HSE06 predicts that cesium perchlorate (P-43m) has a heat of formation of -0.6 eV/atom. Experimentally, CsClO4 (Pnma) has a formation enthalpy of -443.1 kJ/mol (298.15 K, evaluated thermochemical table). r2SCAN predicts that MgHfPd$_2$Sb$_2$ (I-42d) has a heat of formation of -0.8 eV/atom. r2SCAN gives LiZrPtGa (F-43m) a heat of formation of -0.9 eV/atom. r2SCAN gives VRe$_2$C$_2$ (Cmcm) a heat of formation of 0.1 eV/atom. r2SCANh predicts that RbLuO$_2$ (R-3m) has a heat of formation of -3.0 eV/atom. r2SCAN gives cadmium germanium phosphide (P-4m2) a heat of formation of -0.1 eV/atom. As measured, CdGeP2 (I-42d) has a formation enthalpy of -97.2 kJ/mol. r2SCAN+rVV10 predicts that potassium trichloride (Pnma) has a heat of formation of -1.3 eV/atom. r2SCAN predicts that Sr2ZnTeO6 (Fm-3m) has a heat of formation of -2.2 eV/atom. r2SCAN predicts that MnIn2GaO6 (R3m) has a heat of formation of -1.9 eV/atom. r2SCAN+rVV10 predicts that Cs$_2$PbFe(CN)$_6$ (R-3) (ISPIN = 1) has a heat of formation of -0.2 eV/atom. r2SCAN gives Mo$_2$(SO$_4$)$_3$ (R-3) a heat of formation of -1.5 eV/atom. r2SCAN+U+rVV10 predicts that manganic hydroxide (P1) has a heat of formation of -1.4 eV/atom. In experiments on Mn(OH)3 (phase not stated), the formation enthalpy is -212 kcal/mol (298 K, precipitated).